Computed values

Formula & Space group & System & lab value & Method & Remark & Result \\
\hline
tetragonal cadmium diarsenide (CdAs$_2$) & I4$_1$22, no. 98 & (211)-oriented surface & - & r2SCAN meta-GGA & perhaps lowered by a distortion & surface energy per unit area 0.52 J/m2 \\
Ba6Mg23 & Fm-3m & - & - & r2SCAN meta-GGA & - & ΔE$_f$ -0.08 eV atom⁻¹ \\
PbV12O30 & P1 & - & - & r²SCAN+U & - & largest site-resolved magnetic moment 0.60 Bohr magnetons; volume magnetization μ$_{0M}$ 0.00 T; E(lowest non-FM order) − E(FM) -1 meV per magnetic atom \\
Nb3V5 & Cmmm & (112) surface & - & r2SCAN meta-GGA & - & vacuum work function 4.20 eV \\
LiBa2ScO4 & P4/mmm & (001) surface & - & r2SCAN meta-GGA & - & surface energy per unit area 0.99 J/m2 \\
trigonal Tc$_2$Fe$_3$Al$_4$(0001) & P$\bar{3}$m1, no. 164 & - & - & r2SCAN meta-GGA & - & vacuum work function 4.37 eV \\
hexagonal Nb$_5$Ga$_4$ & P6$_3$/mcm, no. 193 & - & - & r2SCAN meta-GGA & - & bulk modulus 171 GPa \\
orthorhombic RhInSb & Aem2, no. 39 & - & - & r²SCAN+rVV10 & - & calculated band gap E$_g$ 0.00 eV \\
Hf2TiSi2 & P4/mbm & (211) surface & - & r2SCAN meta-GGA & - & r2SCAN molecular adsorption energy of H$_2$O -1.28 eV \\
SrTa2Ir2 & I4/mmm & - & - & r2SCAN meta-GGA & - & magnetization M 0.00 μ_B/atom \\
YCI & C2/m & - & - & r²SCAN+D4 & - & interlayer sliding barrier 0.71 meV Å⁻²; interlayer slip barrier (harder-to-shear interface if there are two) 0.71 meV Å⁻² \\
tetragonal AgZn$_2$AlSe$_4$ & I$\bar{4}$2m, no. 121 & - & - & r²SCAN+rVV10 & - & ρ$_{calc}$ 5.17 g/cm3; energy relative to competing phases 10 meV/atom; cohesive energy 3.40 eV atom⁻¹ \\
orthorhombic CaLu$_2$O$_4$ & Pnma, no. 62 & - & density 8.09 g/cm³ (CaFe2O4 type, single crystal, X-ray diffraction) & r²SCAN+rVV10 & - & ρ$_{calc}$ 8.31 g/cm3; energy relative to competing phases 23 meV/atom; cohesive energy 6.97 eV atom⁻¹ \\
rhombohedral Sr$_5$Al$_9$ & R$\bar{3}$m, no. 166 & nitrogen at an interstitial site (N$_\text{i}$) & - & r2SCAN meta-GGA & in a cell of 14 atoms & binding energy (BE) of one additional N atom 1.25 eV; effective volume of one added nitrogen atom 9.6 Å3 \\
triclinic Sr$_3$AuZr$_4$(AsO$_4$)$_8$(1$\bar{1}$0) & P1, no. 1 & - & - & DFT (PBEsol) & may be polar & surface energy per unit area 0.59 J/m2 \\
Ta$_4$AlC$_3$ MAX phase & - & native carbon interstitial (C$_\text{i}$) & - & r2SCAN meta-GGA & - & binding energy (BE) of one additional C atom -0.42 eV; effective volume of one added carbon atom 3.6 Å3; change in total magnetization of the cell upon insertion of one C atom 0.00 Bohr magnetons \\
ZnWO4 & P2/c & neutral O vacancy & - & DFT (PBEsol) & - & change in net spin moment caused by a single vacancy 0.00 Bohr magnetons \\
triclinic Ag$_{16}$Cu$_8$PtO$_4$(PO$_4$)$_7$ & P1, no. 1 & - & - & r2SCAN meta-GGA & the magnetic order is undecided & magnetization M 0.02 μ_B/atom \\
triclinic Ag$_2$C$_3$S$_3$(111) & P$\bar{1}$, no. 2 & - & - & r2SCAN meta-GGA & - & vacuum work function 5.10 eV \\
Hf & Fm-3m & no spin & Hf (P63/mmc): volume 22.35 Å³/atom (diffraction) & r2SCAN meta-GGA & - & atomic volume 22.3 Å³/atom \\
tetragonal MgCd$_4$Se$_5$ & I$\bar{4}$, no. 82 & gap: HSE06, wavelength: 589, thickness: 500 & - & an independent-particle absorption spectrum (r²SCAN, shifted to HSE06's gap) & - & calculated absorption onset relative to the band gap 0.02 eV; n at 589 nm 2.66; optical anisotropy Δn (589 nm) 0.002 \\
monoclinic Mn$_7$F$_{16}$ & C2/m, no. 12 & - & - & r²SCAN+U & - & modulus of rigidity (G) 22 GPa; E 59 GPa \\
triclinic NaAg$_7$Ga$_8$Se$_8$S$_8$ & P1, no. 1 & - & - & r²SCANh & - & atomic volume 23.2 Å³/atom \\
Tl2S5 & P212121 & - & Tl2S5 (phase not stated): band gap 1.5 eV & HSE06 hybrid DFT & - & calculated minimum direct band gap 2.55 eV; calculated E$_g$ (with SOC) 2.29 eV \\